{"compound": "tetragonal B1 Fe5 Ge2", "space_group": "I4/mcm, No. 140", "method": "r²SCAN", "remark": "the magnetic order is undecided", "largest local moment [Bohr magnetons]": 2.40, "net magnetization [T]": 1.43, "magnitude of the spin polarization at the Fermi level [%]": 45, "energy of the lowest non-ferromagnetic order relative to the ferromagnetic state [meV per magnetic atom]": 1}
{"compound": "cristobalite-type BAsO4", "space_group": "I-4", "system": "Be on B's site", "method": "the study of a defect (r²SCAN, against HSE06's band edges, with one trapped carrier's self-interaction removed)", "defect formation energy for a midgap Fermi level, minimized over the allowed atomic chemical potentials [eV]": 0.59}
{"compound": "orthorhombic Cr3 Si3 V2", "space_group": "Ibam, No. 72", "system": "(101) facet", "method": "r²SCAN", "specific surface energy [J/m²]": 2.01}
{"compound": "orthorhombic As1 Sb1 Se3", "space_group": "Pnma, No. 62", "system": "(103) facet", "method": "r²SCAN+D4", "specific surface energy [J/m²]": 0.25}
{"compound": "triclinic CuWO4", "space_group": "P-1", "method": "r²SCAN+U", "largest local moment [Bohr magnetons]": 0.73, "net magnetization [T]": 0.00, "energy of the lowest non-ferromagnetic order relative to the ferromagnetic state [meV per magnetic atom]": -9, "observed": "ordered moment 0.67 μB (for Cu)"}
{"compound": "monoclinic Co2 O16 P5", "space_group": "P2/c, No. 13", "method": "r²SCAN", "bulk elastic modulus [GPa]": 58}
{"compound": "rhombohedral Au1 O2 Y1", "space_group": "R-3m, No. 166", "method": "r²SCAN", "average volume per atom [A^3/atom]": 16.5}
{"compound": "orthorhombic Cl1 S1 Ti1", "space_group": "Pmmn, No. 59", "method": "r²SCAN+rVV10", "magnetization M [μB/atom]": 0.00}
{"compound": "tetragonal B2 P1 Ta5", "space_group": "I4/mcm, No. 140", "method": "r²SCAN", "bulk elastic modulus [GPa]": 267}
{"compound": "hexagonal Ga1 La1 Mg1", "space_group": "P-62m, No. 189", "system": "(11-20) facet", "method": "r²SCAN", "specific surface energy [J/m²]": 1.04}
{"compound": "Pd3Te2", "space_group": "Cmcm", "method": "r²SCAN", "shear elastic modulus [GPa]": 28, "Young's modulus E [GPa]": 77}
{"compound": "La3NbO4Br6", "space_group": "P63/m", "method": "r²SCAN+rVV10", "average volume per atom [A^3/atom]": 22.6}